Computed values

## NaCmPo2 (R-3m)
hybrid DFT (HSE06) results
theoretical smallest valence-to-conduction band separation at the same k-point: 1.60 eV

## CoTiO3 (R-3)
hybrid DFT (HSE06) results
theoretical smallest valence-to-conduction band separation at the same k-point: 3.69 eV

## C12H18BBrN3P (P-1)
hybrid DFT (HSE06) results
theoretical smallest valence-to-conduction band separation at the same k-point: 4.34 eV
theoretical band gap with SOC: 4.32 eV

## eldfellite (NaFe(SO4)2)
hybrid DFT (HSE06) results
theoretical smallest valence-to-conduction band separation at the same k-point: 3.50 eV

## K5MnH8 (Cmmm)
hybrid DFT (HSE06) results
theoretical smallest valence-to-conduction band separation at the same k-point: 2.56 eV

## CaZnOS (P63mc)
GW (G0W0 from r²SCAN) results
theoretical smallest valence-to-conduction band separation at the same k-point: 4.56 eV
Z_VBM: 0.79
quasi-particle pole strength at the conduction band bottom: 0.82
theoretical band gap with SOC: 4.54 eV
theoretical smallest same-k valence-to-conduction gap with SOC: 4.54 eV
measured: band gap 3.7 eV (hexagonal)

## VMoF6 (Fm-3m)
r²SCAN+U results
theoretical smallest valence-to-conduction band separation at the same k-point: 1.87 eV

## LiAgAl2Te4 (I-4)
r²SCAN+rVV10 results
theoretical smallest valence-to-conduction band separation at the same k-point: 2.40 eV
theoretical band gap with SOC: 2.21 eV

## K2PuBr6 (C2/m)
r²SCAN+U results
theoretical smallest valence-to-conduction band separation at the same k-point: 1.40 eV
theoretical band gap with SOC: 1.32 eV

## BiMnRuO6 (P42nm)
hybrid DFT (HSE06) results
theoretical smallest valence-to-conduction band separation at the same k-point: 0.79 eV

## MgCr2O6 (C2/m)
hybrid DFT (HSE06) results
theoretical smallest valence-to-conduction band separation at the same k-point: 3.04 eV

## Fr2KEuF6 (Fm-3m)
hybrid DFT (HSE06) results
theoretical smallest valence-to-conduction band separation at the same k-point: 5.31 eV

## Ba3Ta2Se9 (P21/c)
hybrid DFT (HSE06) results
theoretical smallest valence-to-conduction band separation at the same k-point: 1.92 eV
theoretical band gap with SOC: 1.89 eV
theoretical smallest same-k valence-to-conduction gap with SOC: 1.89 eV
measured: band gap 1.6 eV (monoclinic Ba3TM2Se9 type, powder, 298 K, UV-vis diffuse reflectance)

## Na2SiO2(OH)2·5H2O (P21)
hybrid DFT (HSE06) results
theoretical smallest valence-to-conduction band separation at the same k-point: 6.77 eV
theoretical band gap with SOC: 6.64 eV

## K2AcReO6 (Fm-3m)
hybrid DFT (HSE06) results
theoretical smallest valence-to-conduction band separation at the same k-point: 3.04 eV
theoretical band gap with SOC: 2.99 eV
theoretical smallest same-k valence-to-conduction gap with SOC: 3.01 eV

## alpha-SnO
hybrid DFT (HSE06) results
theoretical smallest valence-to-conduction band separation at the same k-point: 2.58 eV
theoretical band gap with SOC: 0.27 eV
theoretical smallest same-k valence-to-conduction gap with SOC: 2.58 eV
measured: smallest direct gap 2.5 eV, band gap 0.7 eV (indirect, optical absorption)

## LiBaMoN3 (Cmcm)
hybrid DFT (HSE06) results
theoretical smallest valence-to-conduction band separation at the same k-point: 1.69 eV
theoretical band gap with SOC: 1.42 eV

## CsZnGaAs2 (C2/m)
hybrid DFT (HSE06) results
theoretical smallest valence-to-conduction band separation at the same k-point: 1.09 eV
theoretical band gap with SOC: 0.92 eV

## Ra2CuAmO6 (I4/mmm)
hybrid DFT (HSE06) results
theoretical smallest valence-to-conduction band separation at the same k-point: 1.80 eV

## InAlSeS2 (Cmc21)
hybrid DFT (HSE06) results
theoretical smallest valence-to-conduction band separation at the same k-point: 2.68 eV
theoretical band gap with SOC: 2.54 eV

## SrBiVO5 (P-1)
hybrid DFT (HSE06) results
theoretical smallest valence-to-conduction band separation at the same k-point: 4.19 eV
theoretical band gap with SOC: 3.91 eV
theoretical smallest same-k valence-to-conduction gap with SOC: 4.06 eV

## Mo6PCl17 (Imm2)
r²SCAN+U+rVV10 results
theoretical smallest valence-to-conduction band separation at the same k-point: 0.45 eV

## Ag5Cr2F12 (C2/m)
r²SCAN+U results
theoretical smallest valence-to-conduction band separation at the same k-point: 0.70 eV

## Cs2KFeOF5 (I4mm)
hybrid DFT (HSE06) results
theoretical smallest valence-to-conduction band separation at the same k-point: 3.66 eV